Ca3Pd7Si4 (C2/m), (010) surface, ending in Ca3Pd7Si4 over Ca3Pd7Si4 / r2SCAN meta-GGA / E_surf 1.26 J/m²
CuP2Se (Pbca), Br_{Se} defect, growth conditions giving the lowest defect formation energy / r²SCAN+rVV10 with HSE06 band edges (remark: further charges may be stable) / formation energy in the -1 charge state with the Fermi level at the valence band maximum 2.07 eV
YIrSi3 (I4mm), (101) surface plane, top layer Y, then Si / r2SCAN meta-GGA / work function 2.68 eV
Ca3As2 (P-3m1), (0001) surface plane, top layer Ca, then As / r²SCAN+rVV10 / scalar surface stress ½ Tr f (positive if tensile) 1.0 N/m
β-MoSi2, Ge_{Si} defect, growth conditions giving the lowest defect formation energy / r²SCAN with HSE06 band edges / formation energy with the Fermi level at midgap 0.39 eV
ZnIn2TeSe3 (P1), (001) surface plane, top layer a half-occupied layer of In, then Te, from the bulk band edges / r²SCAN+rVV10 / conduction band minimum below the vacuum level 4.24 eV
anosovite-type Ta3N5, V_{N} defect, site (0, 0.05, 0.12), multiplicity 8, Wyckoff letter f / r²SCAN with HSE06 band edges (remark: further charges may be stable) / 0–0 transition energy for hole capture starting from charge state +1 1.82 eV / reorganization energy for hole capture by the q = +1 defect 0.50 eV / average vibrational quantum for hole capture by a center of charge +1 49 meV / Huang–Rhys factor (lower bound) for hole capture in the +1 charge state 10.3 / classical barrier for nonradiative hole capture in charge state +1 0.87 eV / luminescence band maximum for radiative capture of a hole by the defect with charge +1 1.32 eV
CaIn2S4 (Cccm), N on S's site, site 8l at 0.21 0.93 0, in the growth that favours it most / r²SCAN with HSE06 band edges (remark: further charges may be stable) / formation energy with the Fermi level at midgap 3.07 eV
Gd2CBr (P63/mmc) / r2SCAN meta-GGA / average volume per atom 21.6 Å^3/atom
brezinaite (Cr3S4) (C2/m), (001) surface plane, top layer a half-occupied layer of Cr, then S / r2SCAN meta-GGA / E_surf 1.47 J/m²
K-phase YSiO2N (C2/c), O vacancy, site 8f at 0.14 0.15 0.2 / r²SCAN with HSE06 band edges (remark: further charges may be stable; By its imaginary polar vibration the perfect crystal would distort at 0 K, and these numbers are for the undistorted form) / charge-state transition level (2+/+) referenced to the VBM 2.52 eV / charge-state transition level (2+/+) under the CBM 3.25 eV / charge-state transition level (+/0) referenced to the VBM 2.81 eV / charge-state transition level (+/0) under the CBM 2.96 eV
3R-WS2 (R3m), (0001) surface plane, top layer S, then W, from the bulk band edges / HSE06 hybrid DFT / IP 5.40 eV [expt.: WS2 (R3m): ionisation energy = 5.74 eV (film, 1 layer)]
Sr2Zr3O8 (C2/m), La on Sr's site / r²SCAN with HSE06 band edges (remark: further charges may be stable) / 0–0 transition energy for hole capture starting from charge state 0 4.86 eV / reorganization energy for hole capture by the q = 0 defect 0.89 eV / average vibrational quantum for hole capture by a center of charge 0 65 meV / Huang–Rhys factor (lower bound) for hole capture in the 0 charge state 13.7 / classical barrier for nonradiative hole capture in charge state 0 4.44 eV / luminescence band maximum for radiative capture of a hole by the defect with charge 0 3.97 eV
Sr3Ga3SbSi2O14 (P321), Li_{Sr} defect / r²SCAN with HSE06 band edges (remark: further charges may be stable) / free-to-bound emission linewidth at room temperature (electron capture in charge state 0) 0.80 eV
Cu2B2SeS3 (C2), Si on B's site / r²SCAN with HSE06 band edges / PL FWHM (300 K, hole capture, initial charge -1) 0.37 eV
NaHgPO4 (Cmcm), (010) surface plane, top layer a half-occupied layer of O, then Hg / r2SCAN meta-GGA / scalar surface stress ½ Tr f (positive if tensile) 1.2 N/m